DFT (PBEsol) run on Pd1 Ru1 Si2 Zr1 (space group I-4m2, no. 119) finished: calculated bandgap energy = 0.00 eV
hybrid DFT (HSE06) run on ordered ReS0.5Te1.5 (space group P-3m1, no. 164) finished: calculated bandgap energy = 0.00 eV
hybrid DFT (HSE06) run on Cd3 S1 Se2 (space group Cmc21, no. 36), on the lattice of Hg3SSe2 finished: calculated bandgap energy = 1.78 eV
r2SCAN+D3(BJ) run on beta-strontium bromide finished: calculated bandgap energy = 4.90 eV
hybrid DFT (HSE06) run on Ta4 W5 (space group P-3m1, no. 164) finished: calculated bandgap energy = 0.00 eV
mBEEF run on Al3 Cu2 Ir1 (space group P-3m1, no. 164) finished: calculated bandgap energy = 0.00 eV
DFT (PBEsol) run on Ba6HfO8 (space group Fm-3m) finished: calculated bandgap energy = 2.57 eV
DFT (r2SCAN) run on Nb2C (space group P-3m1) finished: calculated bandgap energy = 0.00 eV; vs experimental value: NbC0.5 (alloy, orthorhombic): band gap 0 eV (a metal, no gap)
HSE12 run on Al2 Ru3 Si1 (space group P4/mmm, no. 123) finished: calculated bandgap energy = 0.00 eV
HSEsol run on ordered Al0.5In0.5Te (space group Cm, no. 8) finished: calculated bandgap energy = 0.00 eV
DFT (LDA) run on ordered CaS0.5Te0.5 (space group R3m, no. 160) finished: calculated bandgap energy = 1.03 eV
sX-LDA run on β-tellurium trioxide, at 4 GPa finished: calculated bandgap energy = 2.98 eV; vs experimental value: TeO3 (R-3c) at ambient pressure: optical gap 3.1 eV (at an unstated temperature, by diffuse reflectance)